DFT results

GGA-PBEsol predicts that rock-salt PbSe (Fm-3m) has a volume of 28.3 Å^3/atom. Experiment gives it a volume of 28.71 Å³/atom (diffraction).

GLLB-SC predicts that SnGeSi2O8 (P1) ((001) plane strained biaxially by +1%) has an effective mass of electrons of 0.77 m_e.

WC gives CoAg (R-3m) (AFM, alternating (10-11) planes) a volume of 13.9 Å^3/atom.

PBE+rVV10L gives Ni3Al4 (C2/m) (-2% uniaxial deformation along [010]) a DOS within ~0.2 eV of EF of 0.478 states/eV per atom.

PET-OMAD-S (machine-learned potential) predicts that Ta3VC4 (Pmmm) has an E_form of -0.62 eV atom⁻¹.

GGA-PBEsol predicts that InGaTe2 (I4/mcm) (+2.4% uniaxial strain along [001]) (remark: without LO-TO splitting) has a top zone-centre optical mode of 214 1/cm.

LAK predicts that a sheet of ZrTiS6 has a computed minimum direct band gap of 1.120 eV.

r²SCAN predicts that Nb2CGe (P63/mmc) (keeping the Nb2CIn lattice) has a lowest zone-center optical phonon frequency (negative if imaginary) of 47.26 1/cm.

rigid-ion Morse (force field) predicts that MgZn3O4 (P3m1) (+1% biaxial strain in the (0001) plane) has a volume of 11.8 Å^3/atom.

GGA-PBEsol predicts that Co2Cu2Al (Imm2) (-1% uniaxial strain along [100]) has a volume of 11.3 Å^3/atom.

r²SCAN predicts that Pb2STe (P4/nmm) (4.5 GPa) has a volume strain εV of -7.683 %.

GGA-PBE predicts that Li16Nb2N8O (R-3) ((11-20) plane strained biaxially by -1.5%) has an a-axis lattice constant of 5.923 Å, a c of 25.07 Å, a mass density of 2.745 g cm⁻³, a mean distance to the closest neighbouring atom of 1.998 Å, a min. O–1NN distance of 1.947 Å and a maximum first-shell bond length around oxygen of 2.054 Å. Experimentally, unstrained Li16Nb2N8O (R-3) has a = 5.984 Å (single crystal, single-crystal diffraction).